Calculated properties

Crystal; Space group; System; Theory; Result; experiment
Al3MnNi4; Im-3m; -; Meep, on r²SCAN; "dense L/S contrast of the mask 95.4 %; two-pitch best-focus delta of the mask 6.2 nm"; -
rubidium niobate; P4mm; -; r2SCAN; ε(0) 30.2; RbNbO3 (Amm2): static permittivity 76 (powder, 200 K, dielectric measurement)
BeInKS4Si; C2; -; HSE06; "calculated minimum direct energy gap 3.11 eV; calculated Eg^SOC 2.78 eV"; -
GeSn3; P-4m2; -; Boltzmann transport at a constant relaxation time (r²SCAN's bands fitted to HSE06's, with spin-orbit coupling); complexity factor (p-type, 10²⁰ carriers/cm³, 300 K) 1.5; -
CaHf2O5; P21/c; -; r²SCAN with independent particles and HSE06's gap, at 589 nm; "optical birefringence at λ = 589 nm (provided ħω is below the direct bandgap) 0.024; index of refraction at λ = 589 nm (if hν is below the direct bandgap) 2.10"; -
MnTiO4; Cmmm; -; r²SCAN+U; "mean linear CTE at 300 K (r2SCAN+U, full QHA) 5.9 ppm/°C; degree of cancellation of the positive thermal expansivity contribution by negative-γ phonon modes at T = 300 K (Hubbard-corrected r2SCAN) 2 %; κ_lat/α_linear (300 K, r2SCAN+U) 4.21 MW/m"; -
kesterite copper zinc germanium sulfide; -; -; r2SCAN; "lattice thermal conductivity along the a axis at 300 K from the Boltzmann transport equation with r2SCAN 8.24 W m-1 K-1; BTE-calculated b-direction phonon thermal conductivity κph at 300 K in r2SCAN 8.24 W m-1 K-1; phonon thermal conductivity along the c axis at 300 K from r2SCAN Boltzmann transport calculations 8.21 W m-1 K-1; phonon mean free path at which the normalized cumulative κL reaches 0.5 (BTE with r2SCAN, T = 300 K) 156.4 nm; Tr(κL)/3 of the isotopically pure material at 300 K (BTE, r2SCAN functional) 8.31 W m-1 K-1; r2SCAN BTE 4ph share of heat-carrying phonon scattering at T = 300 K 13.0 %"; -
Cl8S3SeSn2Zn4; P2/c; gap: HSE06, wavelength: 589, thickness: 500; r2SCAN; calculated Kane energy EP of the lowest direct interband transition 0.44 eV; -